DFT results

We ran r2SCAN+rVV10 shifted to the HSE06 gap on sodium magnesium bromide (Na₂MgBr₄) in Cmmm, orthorhombic and found that its lowest photon energy with direct absorption coefficient α_dir ≥ 1 μm⁻¹ is 5.56 eV, its theoretical onset energy in excess of the band gap Eg is 0.08 eV, its lowest photon energy with direct absorption coefficient α_dir ≥ 10 μm⁻¹ is 6.34 eV, its α at 589 nm (direct transitions only) is 0.00 per μm and its maximum theoretical PV efficiency for a 0.5-micrometer-thick absorber (direct absorption only) is 0.0 %.
When strontium copper fluoride (SrCu₂F₆) in C2/m, monoclinic is calculated with r2SCAN shifted to the HSE06 gap, the long-wavelength index of refraction is 1.45, the high-frequency dielectric constant ε∞ is 2.12, the index of refraction at 589 nm is 1.46, the Δn(λ → ∞) is 0.064, the birefringence value (Δn) at λ = 589 nm is 0.069 and the Abbe number Vd is 76.
We ran r2SCAN on CuInHfS3 in P21/m and found that its electron band mass is 0.90 m_0.
When strontium cobalt oxide (Sr₆Co₅O₁₅) in C2, monoclinic is calculated with r2SCAN+U, the average partial charge on strontium by Bader partitioning is 1.63 e, the average partial charge on cobalt by Bader partitioning is 1.54 e and the average partial charge on oxygen by Bader partitioning is -1.16 e.
When the Sc-Ti-Al compound Sc₃TiAl₄ in P4/mmm, tetragonal is calculated with r2SCAN, the optical dielectric constant (real part, 633 nm) is 0.06 and the Im(ε) at 633 nm is 28.
We ran r2SCAN on rubidium lead sulfide (Rb₂Pb₂S₃) in C2/c, monoclinic and found that its r2SCAN band gap without spin-orbit coupling is 1.96 eV.
We ran HSE06 on Y3Te4 in Pbam and found that its theoretical electronic band gap Eg with SOC included is 0.00 eV.
We ran r2SCAN+rVV10 on cesium indium arsenide (Cs₆InAs₃) in P2₁/m, monoclinic and found that its incompressibility is 18 GPa.
When the Y-Hf-In compound YHf₂In₄ in I4/mmm, tetragonal is calculated with r2SCAN, the D(EF) is 0.43 per eV per atom.
When Sb2S3 (Pnma) is measured, the bulk modulus is 27.2 GPa (300 K, synchrotron powder XRD). When stibnite (Sb₂S₃) is calculated with r2SCAN+rVV10, the incompressibility is 29 GPa.
We ran r2SCAN on the La-Ni-Au-Ga compound La₂Ni₃AuGa₄ in P4̄m2, tetragonal and found that its La-site Vzz is 4.44 ×10²¹ V/m², its η of the EFG at La is 0.05, its absolute value of the nuclear quadrupole coupling constant of lanthanum is 22.1 MHz and its highest La NQR frequency is 4.74 MHz.
Experiment gives AlPO4 (C2) a volume of 15.72 Å³/atom (diffraction). We ran r2SCAN on AlPO₄ in C2, monoclinic and found that its cell volume per atom is 16 Å^3/atom.